* Ni4SiGe3 [Pm], at 6 GPa: PET-OMAD-S (machine-learned potential) atomic volume 12.3 Å³ per atom
* Au4In7Bi [Amm2], biaxial ε∥ = +2.4%, (100) plane: RPBE atomic volume 27.1 Å³ per atom
* SnSi4C5 [R3m], biaxial ε∥ = -1.5%, (0001) plane: GFN1-xTB (tight binding) atomic volume 11.4 Å³ per atom
* Bi2RuFeO6 [R3]: AM05 atomic volume 12.2 Å³ per atom
* Pb2ZrTiO6 [I4mm]: PET-MAD-S 1.6 (machine-learned potential) atomic volume 13.6 Å³ per atom
* Cs3ZnCl5 [I4/mcm], +1.5% uniaxial strain along [110]: MACE-MPA-0+D3(BJ) (machine-learned potential) atomic volume 34.8 Å³ per atom [experimental value: unstrained Cs3ZnCl5 (I4/mcm): volume = 34.39 Å³/atom (292 K, diffraction)]
* LiHgB2C2 [P-3m1], at 8 GPa: r2SCAN+D3(BJ)-ATM atomic volume 9.6 Å³ per atom
* InAlO3 [R3m]: DFT (PBE) atomic volume 11.3 Å³ per atom
* NiMo [P2/m]: DFT (PBE) atomic volume 13.3 Å³ per atom
* ReZn [Pm-3m]: DFT (PBEsol) atomic volume 13.5 Å³ per atom
* zinc-blende SiGe, biaxial ε∥ = +2.4%, (110) plane: Tersoff (force field) atomic volume 22.0 Å³ per atom
* hexagonal HgO, uniaxial strain ∥ [1-100]: -0.75%: PBE+D3 atomic volume 15.9 Å³ per atom [experimental value: unstrained HgO (Imm2): volume = 16.13 Å³/atom (diffraction)]